HfTiS₄ (P3̄m1), +2% biaxial strain in the (0001) plane, other dimensions held; HSE06; computed band gap: 0.91 eV
In3GaO6 (R3); WC; computed band gap: 1.32 eV
InGa₂N₃ (Imm2); GW (G₀W₀@PBE); computed band gap: 1.17 eV
Ga₃TeS₂, two-dimensional structure; HSE06@PBE; computed band gap: 2.39 eV
TiSiO₄ (F4̄3m); r²SCAN; computed band gap: 4.50 eV
Sn₂S₃Se (P3m1), +2.25% shear strain between [11-20] and [1-100]; HSE06@PBE; computed band gap: 1.08 eV
WMoSeTe₃ (P3m1), -1.5% biaxial strain in the (0001) plane; LDA; computed band gap: 0.63 eV
KLaTi₂O₆ (Amm2), +1% biaxial strain in the (001) plane; HSE06; computed band gap: 3.35 eV
W₃MoSe₆Te₂ (P3m1); HSE06; computed band gap: 1.05 eV
Sc₄AlN₅ (R3̄m), -2.4% biaxial strain in the (0001) plane; PBE (remark: doubtful: so small a gap may close between the k-points); computed band gap: 0.06 eV
Ba2In2O5 (Ima2); PBE+D3; computed band gap: 0.82 eV; vs experiment: optical gap 2.94 eV (at an unstated temperature, by diffuse reflectance spectroscopy, on a polycrystal)
Ga₂PN (P4̄m2), P222 order; PBE+D3; computed band gap: 0.00 eV
willemite-II Si₃N₄, +2% uniaxial strain along [001]; PBE; computed band gap: 4.00 eV; vs experiment: unstrained Si3N4 (amorphous): band gap 5.0 eV (approximate value)
YSc4InN6 (Cm); LAK; computed band gap: 1.05 eV
AgInI₂, two-dimensional structure; HSE06@PBE; computed band gap: 2.76 eV
SnGe₂SiO₈ (P2); HSE06@PBE; computed band gap: 3.58 eV
SnSSe, two-dimensional structure; HSEsol; computed band gap: 0.74 eV
SbAlN₂ (Pmc2₁); HSE06@PBE; computed band gap: 1.85 eV
Na₃ClI₂ (P3̄m1), +3% biaxial strain in the (0001) plane; GW (G₀W₀@LDA); computed band gap: 5.33 eV
Mg₂Cd₃S₄Se (R3m); mBJ; computed band gap: 2.95 eV
zinc-blende GaAs (F-43m); GW (G₀W₀@PBE); computed band gap: 0.99 eV; vs experiment: band gap 1.42 eV (298 K, direct)
wurtzite ZnS (P63mc), -1% uniaxial strain along [11-20]; PBE; computed band gap: 2.26 eV; vs experiment: unstrained ZnS (2H, P63mc): band gap 3.91 eV (2 K, gap at Gamma)
CdSnS2 (P4mm); revTPSS; computed band gap: 0.00 eV
Ir₃Ga (P6₃/mmc); LDA; computed band gap: 0.00 eV